{"formula": "Ca2N", "sg": "R-3m", "case": "(0001) in-plane biaxial strain of -1.5%", "expt.": "unstrained Ca2N (R-3m): volume 24.02 Å³/atom (298 K, diffraction)", "xc": "revPBE", "volume [Å³ per atom]": 23.6}